Computed values

1. ReB2-type RuB2 in P63/mmc, +2% uniaxial strain along [0001], other dimensions held: HSE06 strain energy per atom 10.03 meV/atom, applied uniaxial stress (σ > 0 for tension) 17.57 GPa
2. monoclinic Lu₃Bi₂SbO₆ in C2/m: r2SCAN+D3(BJ)-ATM calculated band gap Eg 0.00 eV
3. monoclinic KCP in Cc: PET-OMat-S (machine-learned potential) (remark: doubtful: it relaxed to a cell whose proportions differ from the given one's by over 8%) Voigt–Reuss–Hill shear modulus 2.97 GPa, VRH Young's modulus 7.85 GPa, Voigt-Reuss-Hill Poisson ratio ν_VRH 0.323, longitudinal sound velocity vl (polycrystalline) 2.860 km s⁻¹, S-wave velocity of the polycrystalline material 1.462 km s⁻¹, θD^el 152.4 K
4. trigonal SrAg₂Se₂ in P-3m1: N12 directionally averaged hole effective mass (harmonic mean) 0.211 m_0, Voigt–Reuss–Hill shear modulus 20.71 GPa, VRH Young's modulus 54.59 GPa, second-order elastic constant C11 83.86 GPa, second-order elastic constant C12 35.54 GPa
5. triclinic Mg₃CdZn₂Se₆ in P1: r2SCAN+rVV10 formation enthalpy -1.11 eV per atom
6. tetragonal AgPt₂Ga in I4/mmm, on the lattice of MgPt2Ga: HISS calculated band gap Eg 0.00 eV
7. monoclinic Ta₂NbW₃C₄ in Pm: r²SCAN longitudinal sound velocity vl (polycrystalline) 5.926 km s⁻¹, S-wave velocity of the polycrystalline material 3.134 km s⁻¹, θD^el 453.9 K
8. tetragonal Mn₂Ru₄Al₃In₃ in I4/mmm, on the lattice of Mn2Fe4Al3In3: r²SCAN spin polarisation of the electronic states near the Fermi level -36.09 %
9. tetragonal Zn₂AsBr in I-42d: PBEsol second-order elastic constant C13 34.93 GPa, second-order elastic constant C33 66.18 GPa, second-order elastic constant C44 21.51 GPa, Voigt-Reuss-Hill Poisson ratio ν_VRH 0.328, longitudinal sound velocity vl (polycrystalline) 3.656 km s⁻¹, S-wave velocity of the polycrystalline material 1.848 km s⁻¹
10. orthorhombic WTiMo₂Te₈ in Pmm2, at 2 GPa: HSE03+SOC N(E) within ~0.4 eV of EF 0.321 states/eV per atom
11. orthorhombic RuNO₂F₆ in Cmmm, at 1.5 GPa: r2SCAN+D3(BJ) maximum site-projected spin moment 1.818 μB
12. monoclinic BiSb₃Se₆ in Pm: SCAN+rVV10 average volume per atom 27.7 Å^3/atom
13. tetragonal CsMg₄PAs₂ in P4/mmm, at 3 GPa: vdW-DF3-opt1 average volume per atom 23.6 Å^3/atom
14. ilmenite-type ZnSiO3 in R-3, at 2.5 GPa: r²SCAN wavenumber of the lowest-lying optical phonon at the Brillouin zone centre (negative if imaginary) 152.7 1/cm, mean high-frequency relative permittivity 3.525, n∞ (orientational average) 1.877, extraordinary minus ordinary refractive index 0.023 [lab value: ZnSiO3 (amorphous) at ambient pressure: refractive index 1.65 (at 589 nm)]
15. B2 CoGa in Pm-3m: r²SCAN calculated density 9.287 g/cc, average distance from each atom to its closest neighbor 2.463 Å, lattice parameter along the a axis 2.844 Å, mean bond length between the Ga site and its 8 nearest neighbours 2.463 Å [lab value: a = 2.878 Å (diffraction)]
16. orthorhombic Au₃Pd₂ in Immm: SevenNet-0 (machine-learned potential) formation enthalpy -0.09 eV per atom
17. tetragonal Cs₂SnCl₄IBr in I4mm: TM average volume per atom 33.2 Å^3/atom
18. tetragonal KLiO in P4/nmm: RPA@r2SCAN (remark: doubtful: it includes the strain energy of another functional's geometry) formation enthalpy -1.59 eV per atom
19. trigonal B₂Al₄AsSb₅ in P3m1: Hartree-Fock average volume per atom 25.3 Å^3/atom
20. orthorhombic GaAl₄P₅ in Imm2: GFN1-xTB (tight binding) (remark: without LO-TO splitting) highest phonon wavenumber at q = 0 (without LO–TO splitting) 401 1/cm
21. rhombohedral CoWF₆ in R-3: PBEsol average volume per atom 13.7 Å^3/atom
22. rhombohedral Hg₂Zn₃SeTe₄ in R3m: PET-OMAD-S+D3(BJ) (machine-learned potential) average volume per atom 28.4 Å^3/atom
23. rhombohedral InAl₃P₃As in R3m: r²SCAN formation enthalpy -0.61 eV per atom
24. AlB2-type MnB₂, +1.5% uniaxial strain along [1-100], other dimensions held: HSE06 N(E) within ~0.4 eV of EF 0.088 states/eV per atom, maximum zone-centre phonon frequency ω_max of the modelled cell 915.9 1/cm, maximum site-projected spin moment 3.648 μB, strain energy per atom 2.836 meV/atom, applied uniaxial stress (σ > 0 for tension) 7.305 GPa [lab value: unstrained MnB2 (P6/mmm): ordered moment 2.6 μB (for Mn, 77 K)]